Computed values

compound	space group	functional	remark	formation energy [eV/atom]	lab value
orthorhombic Rb2TeSe2	Cmc2_1	PET-OMat-S (machine-learned potential)	-	-0.83	-
tetragonal MgLaRhGe2	I-4m2	r2SCAN+SOC	doubtful: it includes the strain energy of another functional's geometry	-0.78	-
monoclinic Pd2Au3Sn2	C2/m	DFT (LDA)	doubtful: it includes the strain energy of another functional's geometry	-0.23	-
Zr5CdPb3	P63/mcm	DFT-r2SCAN	-	-0.36	-
orthorhombic ordered SnS0.5Te0.5	Pmc2_1	DFT (LDA)	-	-0.36	-
triclinic K2Ag2TiS4	P1	r2SCAN+rVV10	doubtful: it includes the strain energy of another functional's geometry	-1.07	-
monoclinic CdHgZn6TeSe7	Cm	DFT-PBEsol	-	-0.53	-
triclinic PdSi3P2	P1	PET-MAD-S 1.6 (machine-learned potential)	-	-0.27	-
orthorhombic Zr6FeCo5	Cmmm	DFT-r2SCAN	-	-0.30	-
Ti2C	Pnma	DFT-PBEsol	-	-0.70	-
orthorhombic Pd3AuIn	Cmcm	PET-OMat-S (machine-learned potential)	-	-0.31	-
monoclinic W4S6TeSe	Pm	PET-MAD-S 1.6+D3(BJ) (machine-learned potential)	-	-0.82	-
cubic Sr6ZrO8	Fm-3m	vdW-DF2	-	-3.33	-
tetragonal Ni8BC3	P422	BEEF-vdW	-	0.30	-
orthorhombic Mn2Co3Ge	Cmmm	SevenNet-l3i5 (machine-learned potential)	-	-0.12	-
Rb4Au2O	C2/m	r2SCAN+D3(BJ)	-	-0.63	-
monoclinic LaSeO3F	P2_1/m	SevenNet-0 (machine-learned potential)	-	-2.44	-
BaCu4P2	R-3m	PET-MAD-S 1.6 (machine-learned potential)	-	-0.45	-
tetragonal Ag2LiPO4	I-4	DFT (LDA)	doubtful: it includes the strain energy of another functional's geometry	-1.66	-
monoclinic In3Ga4PAs6	Cm	r2SCAN+SOC	-	-0.41	-
tetragonal CaPb3Cu4As4F4	I4mm	DFT-HSE06	-	-1.08	-
monoclinic Cu2HgSiTeS3	Cm	PET-OMAD-S (machine-learned potential)	-	-0.33	-
Ca6HfO8	Fm-3m	DFT (LDA)	doubtful: it includes the strain energy of another functional's geometry	-3.48	-
Hf5RuZn4	P4/mmm	DFT-r2SCAN	-	-0.35	-
orthorhombic WReS4	Pmmn	PET-OMat-S (machine-learned potential)	doubtful: it includes the strain energy of another functional's geometry	-0.57	-
monoclinic Sc4Se4TeS	C2/m	LAK	doubtful: it includes the strain energy of another functional's geometry	-1.71	-
orthorhombic Ni2CuAl	Pmmm	DFT-PBEsol	-	-0.37	Ni2CuAl (alloy, Pm-3m): formation enthalpy = -155.6 kJ/mol (high-temperature direct reaction calorimetry)
tetragonal CaRu4Ge6	I-42m	MACE-MPA-0 (machine-learned potential)	-	-0.33	-
monoclinic HfZr3S6Se2	Cm	MACE-MPA-0+D3(BJ) (machine-learned potential)	-	-1.58	-
cubic MgAgBi	F-43m	DFT-r2SCAN	-	-0.14	-
hexagonal Mg3Y3Au2Ga	P-62m	DFT-r2SCAN	-	-0.67	-
monoclinic PbGe3SSe3	Cm	DFT-r2SCAN	doubtful: it relaxed to a cell whose proportions differ from the given one's by over 8%	-0.28	-